formula  space group  system  method  remark  result  experimental value
alpha-WC  -  uniaxial [1-100] strain of +2.4%, laterally clamped  DFT (PBEsol)  -  mean density of states in a window of roughly ±0.2 eV centred on E_F 0.153 states/eV per atom; ⟨v_F⟩ 5.195 10⁵ m/s; strain energy per atom 12.17 meV atom⁻¹; uniaxial stress σ (positive in tension) 16.46 GPa  -
BeHgGe2P4  I-4, tetragonal  -  DFT (r2SCAN)  doubtful  average electron effective mass 0.28 m_e  -
FeCo4Si  C2/m, monoclinic  -  DFT (r2SCAN)  doubtful: it includes the strain energy of another functional's geometry  formation energy per atom -0.20 eV/atom  -
NiAuPd3Ag  P-6m2, hexagonal  -  PET-OMat-S (machine-learned potential)  without LO-TO splitting  ω_max(Γ) 204 cm⁻¹  -
MgIn2Se4  I-4, tetragonal  -  HSE06+D3  -  calculated minimum direct band gap 2.359 eV; energy relative to the R-3m phase -1.62 meV atom⁻¹  -
In4Al3P2As5  R3m, rhombohedral  -  DFT (PBEsol)  -  cell volume per atom 25.1 A^3/atom  -
Lu2IrCo  P4/mmm, tetragonal  pressure: 5 GPa  PBEsol+DMFT  -  calculated band gap E_g 0.00 eV  -
Nb8Au  I4/mmm  -  vdW-DF2  -  cell volume per atom 19.3 A^3/atom  -
CuGaSnSe4  Imma, orthorhombic  -  DFT (r2SCAN)  -  density 5.944 g cm⁻³; mean nearest-neighbor separation 2.490 Å; cell length a 7.598 Å; unit-cell edge length b 7.696 Å; unit-cell parameter c 10.85 Å; avg. NN distance at the Ga site (6 neighbors) 2.621 Å  CuGaSnSe4 (tetragonal): density 5.42 g/cm³ (calculated from X-ray cell)
GaCl3  P-1, triclinic  pressure: 2 GPa  HSE06+D3  -  calculated minimum direct band gap 5.384 eV; median of the energy distribution of optical transitions 11.01 eV  -
CaScAl6  P4/mmm, tetragonal  (001) biaxial strain, ε_∥ = +3%, ε_⊥ = 0  DFT (r2SCAN)  -  mean nearest-neighbor separation 2.971 Å; smallest first-neighbour distance of scandium 2.945 Å; d_max from Sc to its first coordination shell 3.047 Å  -
AgInTeSe  Pc, monoclinic  P1 configuration, 50% heteroatomic pairs  DFT (LDA)  doubtful: it includes the strain energy of another functional's geometry  relative energy vs. I212121 ordering 4.155 meV atom⁻¹  -
Mg2Be2S3Te  Pmmm, orthorhombic  -  hybrid DFT (HSE06)  -  calculated band gap E_g 0.00 eV  -
BaOsGeO6  P312, trigonal  applied [1-100]–[11-20] shear of +1.2%  hybrid DFT (HSE06)  -  mean nearest-neighbor separation 1.990 Å; smallest first-neighbour distance of barium 2.753 Å; d_max from Ba to its first coordination shell 2.773 Å  -
Sc2TiC2  C2/m, monoclinic  -  DFT (r2SCAN)  -  mean density of states in a window of roughly ±0.2 eV centred on E_F 0.329 states/eV per atom  -
Ta2Mn  I4/mmm  -  DFT (r2SCAN)  -  cell volume per atom 15.5 A^3/atom  -
GaBN2  Aem2  at 1 GPa  rev-vdW-DF2  -  cell volume per atom 10.6 A^3/atom  -
PbIr2S6  P-31m, trigonal  -  DFT (PBEsol)  -  formation energy per atom -0.27 eV/atom  -
FeCoPd4Cu10  C2/m  -  PET-OMat-S (machine-learned potential)  -  lowest optical-branch frequency at the BZ center (negative for an imaginary mode) 75.86 cm⁻¹  -
K5VO5  C2/c, monoclinic  -  PBE+U  -  cell volume per atom 18.4 A^3/atom  -
Ba3SeO6  R-3, rhombohedral  -  DFT (PBEsol)  -  Hill shear modulus 24.60 GPa; E_VRH 68.51 GPa; second-order elastic constant C11 144.0 GPa; second-order elastic constant C12 88.02 GPa; second-order elastic constant C13 85.71 GPa  -
hcp Ru  P63/mmc  -  MS-PBEl  -  cell volume per atom 13.4 A^3/atom  volume 13.57 Å³/atom (diffraction)
CoAu5  P4/mmm, tetragonal  +1.5% biaxial strain parallel to (001)  PBEsol+DMFT  -  max. long-lived d moment (PM state) 1.763 Bohr magnetons; largest instantaneous d-shell magnetic moment 1.919 Bohr magnetons  -
Pd5Pt  P-62m, hexagonal  lattice fixed to that of Pd5Ni  DFT (r2SCAN)  -  bulk modulus 243 GPa  -
Li6TaBiO8  Fmm2  -2% uniaxial strain along [010]  M06-HF  -  calculated minimum direct band gap 10.32 eV  -
Sc8In2AlGa  Imm2  +1.5% biaxial strain in the (100) plane  DFT (r2SCAN)  -  calculated band gap E_g 0.00 eV  -
InSbS4  P-1, triclinic  -  DFT (PBEsol)  -  mean density of states in a window of roughly ±0.4 eV centred on E_F 0.293 states/eV per atom  -
Fe2TeS6  P4_2/mnm, tetragonal  pressure: 20 GPa  DFT (PBEsol)  -  calculated band gap E_g 0.00 eV  -
Nb5B6  Cmmm  +1% uniaxial strain along [010]  CHGNet 0.3.0 (machine-learned potential)  -  strain energy per atom 0.575 meV atom⁻¹; uniaxial stress σ (positive in tension) 1.722 GPa  -
K2LaYO4  P2/m, monoclinic  -  revTPSS  -  cell volume per atom 17.5 A^3/atom  -
SO2Cl2  Fdd2, orthorhombic  pressure: 4 GPa  HSE06+D3  -  calculated band gap E_g 5.89 eV  -
In3Ga4AlAs8  Pm, monoclinic  +1% biaxial strain parallel to (010)  evGW0@r2SCAN  -  calculated minimum direct band gap 0.643 eV  -